We ran optB86b-vdW on cubic CeSn3 (Pm-3m) and found that its ΔHf is -0.57 eV/atom. As measured, it has a formation enthalpy of -234.4 kJ/mol (powder, direct calorimetry).